Calculated properties

Sn2Si4C5Ge [P3m1], +1% biaxial strain in the (0001) plane by rev-vdW-DF2 => electronic density of states near the Fermi level (within about 0.4 eV) 0.169 states/eV per atom, ΔE vs. the undeformed cell 3.169 meV atom⁻¹, average in-plane normal stress (+ tensile, − compressive) 3.590 GPa
zinc-blende SiSn, uniaxial strain ∥ [111]: +1% by GW (G0W0 from PBE) => calculated bandgap energy 0.8 eV
tetragonal Sr$_{2}$ZrSnO$_{6}$ [P4/mmm, No. 123] by r2SCAN => calculated bandgap energy 3.5 eV
β-gallium monosulfide, +1.6% biaxial strain in (0001), no Poisson relaxation by PBE+D2 => calculated bandgap energy 1.3 eV [experiment: unstrained GaS (beta polytype, hexagonal, P63/mmc): band gap = 2.53 eV (300 K, photomodulated reflectance)]
trigonal Zn$_{2}$SSe [P3m1, No. 156] by PBE => volume 22 Å³/atom
trigonal Sn$_{2}$SSe$_{2}$Te [P3m1, No. 156] by PBE+D3(BJ) => formation energy from the elements -0.2 eV/atom
trigonal TaSiC$_{2}$ [P3m1, No. 156] by rev-vdW-DF2 (remark: doubtful: it includes the strain energy of another functional's geometry) => formation energy from the elements 0.0 eV/atom
monoclinic Na$_{5}$LiF$_{6}$ [C2/m, No. 12], uniaxial strain ∥ [100]: -1.5% by PBE => ΔE vs. the undeformed cell 0.803 meV atom⁻¹, uniaxial stress (+ tensile, − compressive) -1.128 GPa
monoclinic hafnium(IV) oxide, at 9 gigapascals by WC => effective mass of electrons 1.47 m₀
tetragonal MgZnO$_{2}$ [P$\bar{4}$m2, No. 115] by HSE06@PBE => calculated bandgap energy 3.6 eV [experiment: MgZnO2 (alloy, P63mc): band gap = 4.5 eV (film)]
trigonal Ge$_{2}$SbScTe$_{5}$ [P3m1, No. 156], uniaxial strain ∥ [1$\bar{1}$00]: +1% by LDA => calculated bandgap energy 0.4 eV
cubic perovskite lead metastannate [Pm$\bar{3}$m, No. 221] by r2SCAN => effective mass of electrons 0.27 m₀